PBEsol run on Tl2Rb2TeSe (C2/c) finished: ΔEf = -0.57 eV per atom
HSE06 run on Cd4ZnS5 (R3m), +1.6% biaxial strain in the (0001) plane finished: calculated smallest direct gap = 2.191 eV
PBEsol run on Ta2W2Co (I4/mmm), on the lattice of Ta2W2Ru finished: density of states within about 0.2 eV of the Fermi energy = 0.748 states/eV per atom, near-EF spin polarization = 19.74 %, Voigt–Reuss–Hill shear modulus = 85.06 GPa, Hill Young's modulus EH = 225.6 GPa, C11 = 342.8 GPa, C12 = 192.8 GPa
r2SCAN run on Ru4Si3Ge3 (C222) finished: length of lattice vector a = 7.988 Å, b = 8.020 Å, c-axis length = 9.072 Å, crystal density = 8.074 g/cm^3, average nearest-neighbor distance = 2.372 Å
r2SCAN+rVV10 run on Hf2ZrSe3Te3 (P3m1) (remark: doubtful: it includes the strain energy of another functional's geometry) finished: ΔEf = -1.28 eV per atom
revTPSS run on NaLaZr2O6 (P4/mmm) (remark: doubtful: it includes the strain energy of another functional's geometry) finished: ΔEf = -3.18 eV per atom
N12 run on RbSnBi (P6_3mc) finished: ΔEf = -0.20 eV per atom
HSE06 run on C15 yttrium dialuminide finished: calculated electronic band gap = 0.00 eV; vs expt.: band gap = 0 eV (a metal, no gap)
LDA run on Ba3Zn2Ge2 (Immm) finished: density of states within about 0.2 eV of the Fermi energy = 0.515 states/eV per atom
LDA run on SrMg6As2 (P4/mmm), at 3 GPa (remark: doubtful) finished: density of states within about 0.2 eV of the Fermi energy = 0.366 states/eV per atom
PBEsol run on B5P2AsSb2 (R3m) (remark: doubtful: the gap is so narrow that the bands may be crossed or inverted) finished: calculated smallest direct gap = 0.886 eV
AM05 run on MgCd2ZnTe4 (P-42m) finished: compression modulus = 44 GPa